delafossite LuAgO2 (space group R-3m)
functional: r2SCAN
electronic permittivity by r2SCAN: 4.79

AgAsS2 (space group Cc)
functional: PBE
volume: 24 Å³ per atom
experiment: AgAsS2 (R-3): volume = 21.44 Å³/atom (diffraction)

HgPt2S3 (space group P-3m1)
functional: r2SCAN
shear modulus: 28 GPa
Young's modulus: 74 GPa

CrMoCl6 (space group P-31m)
functional: r2SCAN+U
formation energy: -1.3 eV per atom